{"compound": "Mg2Zn3Te5", "space_group": "I-4m2", "system": "(100) surface, 6.6 Å film", "method": "r2SCAN", "IP [eV]": 5.47}
{"compound": "SnGe5(010) slab", "space_group": "#11", "system": "8.2 Å film, hydrogen-capped", "method": "rev-vdW-DF2", "IP [eV]": 4.61}
{"compound": "MgCdHgS3(010) slab", "space_group": "#44", "system": "6.2 Å film", "method": "PBEsol", "IP [eV]": 5.73}
{"compound": "YMoN3(110) slab", "space_group": "#11", "system": "11.9 Å film", "method": "HISS+SOC", "IP [eV]": 6.45}
{"compound": "GaAl4As3Sb2(100) slab", "space_group": "#119", "system": "6.2 Å film", "method": "HSE06", "IP [eV]": 5.33}
{"compound": "CdHg4SSe4(010) slab", "space_group": "#44", "system": "4.3 Å film", "method": "LDA", "IP [eV]": 5.59}
{"compound": "BiAlO3", "system": "(100) film, about 8 Å thick (on the ordered crystal's own axes), with La for the outermost Bi", "method": "LDA", "IP [eV]": 5.98}
{"compound": "alpha-PbO2-type titanium dioxide(110) slab", "system": "7.0 Å film", "measured": "TiO2 (P42/mnm): ionisation energy 7.67 eV (single crystal, (110) face, UPS work function plus XPS valence-band edge)", "method": "r2SCAN", "IP [eV]": 7.83}
{"compound": "ZrSe2I2", "system": "As_Se (site 1 of 2) in a sheet, 1 in 12", "method": "WC", "IP [eV]": 5.25}
{"compound": "Sn2GeSe3(11-20) slab", "space_group": "#156", "system": "6.2 Å film", "method": "PBEsol", "IP [eV]": 4.43}
{"compound": "CaYO2Cl", "space_group": "C2/m", "system": "(010) surface, 3.9 Å film", "method": "PBEsol", "IP [eV]": 5.60}
{"compound": "Pb5S2I6", "space_group": "#12", "system": "sheet, 3 layers", "method": "r2SCAN", "IP [eV]": 6.05}